Calculated properties

Calculations on D022 ZrAl3 with DFT-PBEsol yield an elastic constant C13 of 48.16 GPa, an elastic constant C33 of 210.2 GPa, an elastic constant C44 of 93.63 GPa, a Poisson's ratio (Hill average) of 0.182, a longitudinal speed of sound in a polycrystal of 7.368 km/s and a transverse speed of sound in a polycrystal of 4.592 km/s.
Calculations on CaIrGaSn (space group Cmc21, #36) (at 0.5 GPa) with DFT-PBEsol yield a volume of 20 Å³ per atom.
Calculations on Sn2Si5C (space group I-4, #82) (+2.4% biaxial strain in the (001) plane) with MACE-MPA-0 (machine-learned potential) yield an energy relative to the unstrained cell of 4.323 meV/atom and a mean in-plane stress, positive in tension of 1.427 GPa.
With r2SCAN+SOC, we obtain for Hf4Ru3Zn (space group P4/mmm, #123) (at 6 GPa) a volume of 17 Å³ per atom.
With DFT (r2SCAN), we obtain for Pt3Co2 (space group Cmmm, #65) a longitudinal speed of sound in a polycrystal of 4.612 km/s, a transverse speed of sound in a polycrystal of 2.318 km/s and an elastic Debye temperature of 323.0 K.
Calculations on LaInCu2Te4 (space group P2/m, #10) with DFT (r2SCAN) yield a mean distance from the La site to its 6 nearest neighbours of 3.213 Å.
Calculations on Sr2CrNbO6 (space group C2/m) (spins alternating (001) planes) with hybrid DFT (HSE06) yield a calculated band gap of 3.7 eV. Experimentally, Sr2CrNbO6 (Fm-3m) has a band gap of 2.36 eV (diffuse reflectance).
Calculations on Ag2MgGeSe3Te (space group Cm) with DFT (r2SCAN) yield a mean electron mass of 0.10 electron masses.
Calculations on BiSb3As4S4 (space group Cm, #8) with r2SCAN+D3(BJ) yield a volume of 25 Å³ per atom.
With hybrid DFT (HSE06), we obtain for Sr4Zr3O10 (space group I4/mmm) (+3% uniaxial strain along [100]) a volume of 15 Å³ per atom.
Calculations on WO2 (space group I41/a) with WC yield a density of states within about 0.4 eV of the Fermi level of 0.229 states/eV per atom.
With DFT-PBEsol, we obtain for Ni5Cu7 (space group Cmmm) a longitudinal speed of sound in a polycrystal of 5.606 km/s, a transverse speed of sound in a polycrystal of 2.841 km/s and an elastic Debye temperature of 428.2 K.